DFT results

| Compound | Space group | Case | Method | Calculated band gap Eg [eV] | expt. |
|---|---|---|---|---|---|
| alpha-cristobalite GeO2 | - | -0.8% (001) biaxial strain | HSE06 | 4.96 | unstrained GeO2 (rutile, P42/mnm): band gap = 4.68 eV (10 K, optical absorption) |
| NbSi6Ta2 | C222, orthorhombic | -0.5% (001) biaxial strain | PBE | 0.00 | - |
| CdPbSeTe | R3m, rhombohedral | +1.6% strain applied along the [0001] axis | PBEsol | 0.00 | - |
| BrI5SiTl2 | I4mm, tetragonal | constrained to the Cs2SiBrI5 lattice | B3LYP | 1.47 | - |
| CCdSeZr | P3m1, trigonal | - | PBE | 0.93 | - |
| CdClS2Sc | P2/m, monoclinic | constrained to the CdGaS2Cl lattice | PBEsol | 0.62 | - |
| PbB2CGe | Ima2 | at 12 GPa | PBE | 0.00 | - |
| Na2O5Si2 | Ccc2, orthorhombic | - | WC | 4.41 | - |